{"compound": "Co2TiTa", "space_group": "Pmmm, orthorhombic", "system": "Pmmm configuration", "method": "r2SCAN", "unit-cell edge length a [Å]": 3.038, "length of lattice vector b [Å]": 4.297, "unit-cell edge length c [Å]": 12.83, "calculated density [g/cm3]": 10.31, "average nearest-neighbor distance [Å]": 2.605}
{"compound": "PbS", "space_group": "P63mc", "system": "+1% biaxial strain in the (0001) plane", "method": "r²SCAN+rVV10", "unit-cell edge length a [Å]": 4.018, "unit-cell edge length c [Å]": 16.92, "calculated density [g/cm3]": 6.717, "average nearest-neighbor distance [Å]": 2.690, "shortest Pb–neighbor distance in the first coordination shell [Å]": 2.690, "longest Pb–neighbour distance in the first coordination sphere [Å]": 2.690, "expt.": "unstrained PbS (galena, Fm-3m): density 7.58 g/cm³"}
{"compound": "C10H18Br2N4S2Sn", "space_group": "P-1", "system": "at 0.5 GPa", "method": "r²SCAN+D3(BJ)", "unit-cell edge length a [Å]": 6.811, "length of lattice vector b [Å]": 7.153, "unit-cell edge length c [Å]": 8.579, "calculated density [g/cm3]": 2.252, "average nearest-neighbor distance [Å]": 1.215, "shortest C–neighbor distance in the first coordination shell [Å]": 1.073, "expt.": "C10H18Br2N4S2Sn (P-1): a = 8.641, b = 7.236, c = 7.337 Å (293 K, X-ray diffraction, on the paper's own axes)"}
{"compound": "C10H10Br2N2", "space_group": "P-1, triclinic", "system": "at 4 GPa", "method": "rVV10", "unit-cell edge length a [Å]": 6.534, "length of lattice vector b [Å]": 6.575, "unit-cell edge length c [Å]": 6.643, "calculated density [g/cm3]": 2.281, "average nearest-neighbor distance [Å]": 1.194, "shortest C–neighbor distance in the first coordination shell [Å]": 1.082, "expt.": "C10H10Br2N2 (P-1): a = 4.897, b = 7.654, c = 7.971 Å (single crystal, 293 K, single-crystal X-ray diffraction, on the paper's own axes)"}